Simulation summary

PBEsol run on Rh3Co7 [P3m1, no. 156], +1% (0001) biaxial strain finished: electronic DOS in a window of about ±0.2 eV centered on the Fermi energy = 1.094 states/eV per atom, near-E_F spin polarization = -21.71 %, largest on-site spin moment = 1.760 μ_B, mean in-plane stress σ_∥ (positive = tensile) = 5.034 GPa
optB88-vdW run on VMoN2 [P-6m2] finished: electronic DOS in a window of about ±0.2 eV centered on the Fermi energy = 0.524 states/eV per atom
r2SCAN run on B2 TiAu [Pm-3m] finished: electronic DOS in a window of about ±0.2 eV centered on the Fermi energy = 0.771 states/eV per atom, ⟨v_F⟩ = 3.681 10⁵ m/s, near-E_F spin polarization = 19.28 %, G_Hill = 23.56 GPa, Young's modulus (Voigt–Reuss–Hill average) = 67.10 GPa, elastic modulus C11 = 148.2 GPa
WC run on HfZrNbSe6, two-dimensional crystal, biaxial strain ε_∥ = -0.75% (remark: doubtful) finished: electronic DOS in a window of about ±0.2 eV centered on the Fermi energy = 0.479 states/eV per atom
LAK run on L12-ordered PtFe3 finished: electronic DOS in a window of about ±0.2 eV centered on the Fermi energy = 0.913 states/eV per atom, near-E_F spin polarization = -77.76 %, largest on-site spin moment = 3.190 μ_B [lab value: ordered moment = 2.7 μB (for Fe)]
BLYP run on TaWSi4 [C2/m, no. 12] finished: electronic DOS in a window of about ±0.2 eV centered on the Fermi energy = 0.245 states/eV per atom
PBEsol run on TiTaS2Te2, two-dimensional crystal, biaxial strain ε_∥ = -2% finished: electronic DOS in a window of about ±0.2 eV centered on the Fermi energy = 0.598 states/eV per atom, total energy per atom referenced to zero strain = 7.711 meV/atom, average in-plane stress σ_2D (+ tensile, − compressive) = -1.787 N/m
PBE run on CdZnTe2 [I4/mcm] finished: electronic DOS in a window of about ±0.2 eV centered on the Fermi energy = 0.578 states/eV per atom
AM05 run on RuCrCN [P6_3mc, no. 186] finished: electronic DOS in a window of about ±0.2 eV centered on the Fermi energy = 0.664 states/eV per atom
SCAN run on TiSnS2Se2 [C2/m, no. 12], under uniaxial strain of +3% in the [010] direction, other dimensions fixed finished: electronic DOS in a window of about ±0.2 eV centered on the Fermi energy = 0.207 states/eV per atom
PBE run on cubic perovskite BaMoO3 [Pm-3m, no. 221], 4 GPa finished: electronic DOS in a window of about ±0.2 eV centered on the Fermi energy = 0.389 states/eV per atom
PBEsol run on CoNiSi2 [Pmc2_1, no. 26] finished: electronic DOS in a window of about ±0.2 eV centered on the Fermi energy = 0.332 states/eV per atom
PBE run on Na6GeTe [P-6m2, no. 187] finished: electronic DOS in a window of about ±0.2 eV centered on the Fermi energy = 0.247 states/eV per atom
r2SCAN run on CuGaSeTe, two-dimensional crystal finished: electronic DOS in a window of about ±0.2 eV centered on the Fermi energy = 0.575 states/eV per atom
PBEsol run on In4Te2SeS [I-4m2], +1.5% biaxial strain in the (001) plane finished: electronic DOS in a window of about ±0.2 eV centered on the Fermi energy = 0.414 states/eV per atom, mean in-plane stress σ_∥ (positive = tensile) = 1.371 GPa
LDA run on Zr2InS3 [P-3m1, no. 164] finished: electronic DOS in a window of about ±0.2 eV centered on the Fermi energy = 0.486 states/eV per atom